At the GGA-PBEsol level, Mn₃Co₆Ga₂Si (I4/mmm, No. 139) shows an a of 3.956 angstrom, a unit-cell parameter c of 16.89 angstrom, a calculated density of 8.616 g/cm^3, an average nearest-neighbor distance of 2.412 angstrom, a shortest bond length from Ga to its first coordination sphere of 2.438 angstrom and a largest Ga–ligand distance in the first coordination shell of 2.457 angstrom.
According to r2SCAN+D3(BJ), WMoS₂Se₂ (Pm, No. 6) (biaxial ε_∥ = -3%, (001) plane) has an a of 5.440 angstrom, a b of 3.140 angstrom, a unit-cell parameter c of 6.688 angstrom, a calculated density of 7.579 g/cm^3, an average nearest-neighbor distance of 2.425 angstrom and a shortest bond length from W to its first coordination sphere of 2.382 angstrom.
According to r²SCAN, Si₃C (P3m1, No. 156) has an a of 3.420 angstrom, a unit-cell parameter c of 17.80 angstrom, a calculated density of 2.659 g/cm^3, an average nearest-neighbor distance of 2.040 angstrom, a shortest bond length from Si to its first coordination sphere of 1.919 angstrom and a largest Si–ligand distance in the first coordination shell of 2.351 angstrom.
According to GGA-PBE, PdNiGe (P3m1, No. 156) (biaxial ε_∥ = -0.8%, (0001) plane) has an a of 4.035 angstrom, a unit-cell parameter c of 6.080 angstrom, a calculated density of 9.210 g/cm^3, an average nearest-neighbor distance of 2.419 angstrom, a shortest bond length from Pd to its first coordination sphere of 2.444 angstrom and a largest Pd–ligand distance in the first coordination shell of 3.279 angstrom. In experiments on unstrained PdNiGe (PbFCl type, P4/nmm), the density is 9.74 g/cm³ (X-ray density, X-ray diffraction).
According to PBE+D3(BJ), TaNbW₂S₈ (Pmm2, No. 25) (biaxial ε_∥ = +3%, (010) plane) has an a of 3.328 angstrom, a b of 11.88 angstrom, a unit-cell parameter c of 5.776 angstrom, a calculated density of 6.531 g/cm^3, an average nearest-neighbor distance of 2.438 angstrom and a shortest bond length from Nb to its first coordination sphere of 2.466 angstrom.
At the GGA-PBEsol level, GaAl3N4 (P3m1) (+0.8% uniaxial strain along [0001]) shows an a of 3.125 angstrom, a unit-cell parameter c of 10.16 angstrom, a calculated density of 3.994 g/cm^3, an average nearest-neighbor distance of 1.905 angstrom, a shortest bond length from Ga to its first coordination sphere of 1.927 angstrom and a largest Ga–ligand distance in the first coordination shell of 1.971 angstrom.
At the GGA-PBE level, Li₂NiIn (P-43m, No. 215) shows an a of 6.262 angstrom.
According to PBE+D3(BJ), TaMoS₂Se₂ (P-6m2, No. 187) (uniaxially strained by +3% along [1-100]) has an a of 3.358 angstrom, a unit-cell parameter c of 12.27 angstrom, a calculated density of 7.047 g/cm^3, an average nearest-neighbor distance of 2.497 angstrom, a shortest bond length from Mo to its first coordination sphere of 2.528 angstrom and a largest Mo–ligand distance in the first coordination shell of 2.552 angstrom.
At the PBE+D3(BJ) level, GaAlNSb (R3m) (at 8 GPa) shows an a of 3.065 angstrom, a unit-cell parameter c of 23.90 angstrom, a calculated density of 5.955 g/cm^3, an average nearest-neighbor distance of 2.080 angstrom, a shortest bond length from Sb to its first coordination sphere of 2.664 angstrom and a largest Sb–ligand distance in the first coordination shell of 2.664 angstrom.
At the GGA-PBE level, MnP-type NiSi (biaxial ε_∥ = +0.8%, (001) plane) shows an a of 5.231 angstrom, a b of 3.377 angstrom, a unit-cell parameter c of 5.576 angstrom, a calculated density of 5.851 g/cm^3, an average nearest-neighbor distance of 2.294 angstrom and a shortest bond length from Ni to its first coordination sphere of 2.294 angstrom. Experiment gives NiSi (Pnma) a = 5.18, b = 3.34, c = 5.62 Å (diffraction, on the paper's own axes). Experiment gives unstrained NiSi (B31 (MnP type), Pnma) a density of 5.86 g/cm³.
At the LDA level, ScTaO₄ (P-4m2, No. 115) (P = 2.5 GPa) shows an a of 3.438 angstrom, a unit-cell parameter c of 5.044 angstrom, a calculated density of 8.077 g/cm^3 and a volume strain ε_V of -1.140 %.
According to GGA-PBEsol, WTiSi₂ (Pm, No. 6) has an a of 4.812 angstrom, a b of 3.997 angstrom, a unit-cell parameter c of 11.86 angstrom, a calculated density of 8.385 g/cm^3, an average nearest-neighbor distance of 2.507 angstrom and a β angle of the conventional unit cell of 90.63 deg.
At the PBE+D3(BJ) level, Al₂B₂N₃P (Pmm2, No. 25) shows an a of 2.987 angstrom, a b of 6.643 angstrom, a unit-cell parameter c of 5.236 angstrom, a calculated density of 2.375 g/cm^3 and an average nearest-neighbor distance of 1.678 angstrom.
At the rev-vdW-DF2 level, Ge₄SSe₂Te (Pm, No. 6) (uniaxially strained by +1.2% along [100]) shows an a of 4.504 angstrom, a b of 3.902 angstrom, a unit-cell parameter c of 11.03 angstrom, a calculated density of 5.209 g/cm^3, an average nearest-neighbor distance of 2.560 angstrom and a shortest bond length from Ge to its first coordination sphere of 2.414 angstrom.
According to GGA-PBE, ordered Sn₀.₅Si₀.₅O₂ (P-42₁m, No. 113) (biaxial ε_∥ = +0.75%, (001) plane) has an a of 4.559 angstrom, a unit-cell parameter c of 5.950 angstrom, a calculated density of 5.660 g/cm^3, an average nearest-neighbor distance of 1.847 angstrom, a shortest bond length from Si to its first coordination sphere of 1.805 angstrom and a largest Si–ligand distance in the first coordination shell of 1.929 angstrom.
According to r²SCAN, Nb2W3 (I4/mmm) has an a of 3.207 angstrom, a unit-cell parameter c of 16.17 angstrom, a calculated density of 14.72 g/cm^3 and an average nearest-neighbor distance of 2.771 angstrom.